DFT results

C7H5P [Pc], +0.5% uniaxial strain along [010]
functional: HSE06+D3
remark: doubtful: the cell may not be fully relaxed
me*: 2.21 m_e

Li9BiSb2 [Immm], +1.5% biaxial strain in the (001) plane
functional: PBEsol
frequency of the lowest Γ-point optical mode (negative values denote imaginary frequencies): 37.69 1/cm

Cd2ZnS2Se [No. 107]
functional: PBEsol
average volume per atom: 19.5 Å³ per atom

ordered ZrCuSi0.75Ge0.25 [No. 6]
functional: r²SCAN
average Cu-site bond length (4 nearest neighbors): 2.441 Å

Rb2Mn3O4 [C2/c]
functional: PBE+U
lattice constant a: 15.80 Å
unit-cell parameter b: 6.818 Å
cell length c: 5.976 Å
lattice angle β of the conventional cell: 102.4 deg

C4H10N12O8 [No. 15]
functional: PET-OMat-S+D3(BJ) (machine-learned potential)
remark: doubtful: it relaxed to a cell whose proportions differ from the given one's by over 8%
average volume per atom: 10.0 Å³ per atom
expt.: volume = 10.27 Å³/atom (296 K, diffraction)

CuSn2O3 [P4mm], +1.5% uniaxial strain along [110]
functional: LDA
electronic density of states near the Fermi level (within about 0.4 eV): 0.341 states/eV per atom

Ni2PtAl5 [No. 139]
functional: PET-OMat-S (machine-learned potential)
remark: without LO-TO splitting
highest phonon wavenumber at q = 0 (without LO–TO splitting): 369 1/cm

Ta3Ir4Ag [P4/mmm]
functional: HSE06
electronic density of states near the Fermi level (within about 0.2 eV): 0.497 states/eV per atom

Ga5Mn2 [No. 127], +1.2% biaxial strain in the (110) plane
functional: r²SCAN
electronic density of states near the Fermi level (within about 0.4 eV): 0.397 states/eV per atom
spin polarization near the Fermi level: 4.07 %
largest local magnetic moment (spin contribution): 3.055 μB
expt.: unstrained Ga5Mn2 (P4/mbm): ordered moment = 1.777 μB (for Mn, neutron diffraction)

HCoOCl [P63mc], spins parallel
functional: HSE06
magnetic moment per atom: 0.75 μB per atom

In2Cu4Au3 [No. 12]
functional: PBEsol
remark: without LO-TO splitting
highest phonon wavenumber at q = 0 (without LO–TO splitting): 184 1/cm

AuCu5 [P-62m]
functional: HSE06
average volume per atom: 13.0 Å³ per atom

Al4In2P5Sb [No. 156], +1.5% biaxial strain in the (10-10) plane
functional: PBEsol
remark: doubtful: the gap is so narrow that the bands may be crossed or inverted
calculated Eg^dir: 0.316 eV

Al4Co3Ni [No. 123]
functional: SCAN
remark: doubtful: it includes the strain energy of another functional's geometry
ΔHf: -0.70 eV per atom

ilmenite-type zinc metasilicate [No. 148], +1% biaxial strain in the (10-10) plane
functional: HSE06
calculated Eg^dir: 5.906 eV
hole eff. mass (directional harmonic avg.): 1.718 m_e
E(ε) − E(0): 1.857 meV per atom
mean in-plane stress σ∥ (positive = tensile): 3.417 GPa